Crystal & Symmetry & Method & Result & experiment \\
\hline
C54-titanium disilicide & - & DFT (PBE) & incompressibility 142 GPa & bulk modulus = 148.9 GPa (single crystal, Hill average of Nakamura's measured elastic constants) \\
orthorhombic Ca₄PtAuN₂ & Amm2, #38 & r2SCAN meta-GGA & formation energy per atom -0.84 eV atom⁻¹ & - \\